formula	symmetry	case	method	result	measured
trimagnesium diantimonide	P-3m1	temperature: 300	r²SCAN+rVV10	lattice thermal conductivity along the c axis at 300 K (BTE, r2SCAN) 1.60 W/(m·K)	thermal conductivity = 2.08 W/(m K) (295 K)
KCuZrTe3	Pnma	temperature: 300	r2SCAN	lattice thermal conductivity along the c axis at 300 K (BTE, r2SCAN) 0.38 W/(m·K)	-
Ag2CdSiTe4	I-4	temperature: 300	r2SCAN	lattice thermal conductivity along the c axis at 300 K (BTE, r2SCAN) 1.01 W/(m·K)	-
half-Heusler titanium nickel stannide	-	temperature: 300, grain: 1	r2SCAN	lattice thermal conductivity along the c axis at 300 K (BTE, r2SCAN) 17.69 W/(m·K)	thermal conductivity = 7 W/(m K) (half-Heusler, 298 K, cast, total)
CuHg2GaS4	I-42m	temperature: 300	r2SCAN	lattice thermal conductivity along the c axis at 300 K (BTE, r2SCAN) 0.66 W/(m·K)	-
Rb2GeS3	C2/m	temperature: 300	r2SCAN	lattice thermal conductivity along the c axis at 300 K (BTE, r2SCAN) 0.43 W/(m·K)	-
Sr2Sc2O5	Ima2	temperature: 300	r2SCAN	lattice thermal conductivity along the c axis at 300 K (BTE, r2SCAN) 3.59 W/(m·K)	-
Na2Sr2Si5O13	P-1	temperature: 300	r2SCAN	lattice thermal conductivity along the c axis at 300 K (BTE, r2SCAN) 1.69 W/(m·K)	-
Zn3BeS4	I-42m	temperature: 300	r²SCAN+rVV10	lattice thermal conductivity along the c axis at 300 K (BTE, r2SCAN) 19.82 W/(m·K)	-
Mg3HgTe4	I-42m	temperature: 300	r2SCAN	lattice thermal conductivity along the c axis at 300 K (BTE, r2SCAN) 2.01 W/(m·K)	-
GaSiO3	C2/c	temperature: 300	r2SCAN	lattice thermal conductivity along the c axis at 300 K (BTE, r2SCAN) 14.05 W/(m·K); r2SCAN gain in phonon thermal conductivity at 300 K with all elements monoisotopic 0.43 %	-
ZnAl2GeN4	Pmn21	temperature: 300	r2SCAN	lattice thermal conductivity along the c axis at 300 K (BTE, r2SCAN) 73.34 W/(m·K)	-